Calculated properties

## O4SiSn (No. 3)
PBE+D3(BJ) results
remark: doubtful: it includes the strain energy of another functional's geometry
energy of formation: -2.10 eV/atom

## orthorhombic tridymite (SiO2) (C2221)
RPBE results
volume: 16.1 Å³/atom
observed: volume = 15.08 Å³/atom (diffraction)

## germanium selenide, ultrathin sheet, -3% biaxial strain in its plane
r2SCAN results
electron affinity: 3.33 eV

## CdZnTe2 (P-4m2)
PBEsol+D3(BJ) results
calculated band gap: 0.97 eV

## CuPt-ordered GaInSb2, +2% uniaxial strain along [0001], other dimensions held
PBE results
energy relative to the unstrained cell: 3.146 meV/atom
uniaxial stress, positive in tension: 1.555 GPa

## Al3AsP2 (No. 44)
r2SCAN+D3(BJ) results
hole mass (harmonic mean over directions): 0.337 m_e

## magnesium zinc oxide MgZnO2 (No. 156), P3m1 order with 12% unlike pairs
PBE results
remark: doubtful: it includes the strain energy of another functional's geometry
energy relative to the P3m1 order with 25% unlike pairs: 2.385 meV/atom

## In3GaSe3S (P3m1), +0.8% biaxial strain in the (0001) plane
PBE+D3(BJ) results
energy relative to the unstrained cell: 0.827 meV/atom
mean in-plane stress, positive in tension: 0.649 GPa

## GaAl5As6 (Cm)
PBE results
volume: 23.7 Å³/atom

## MoReS4, sheet
r2SCAN results
work function: 4.51 eV

## Co2Ag intermetallic (No. 140)
PBEsol results
calculated band gap: 0.00 eV

## BiInSe2Te (No. 160)
r2SCAN+D3(BJ) results
hole mass (harmonic mean over directions): 0.465 m_e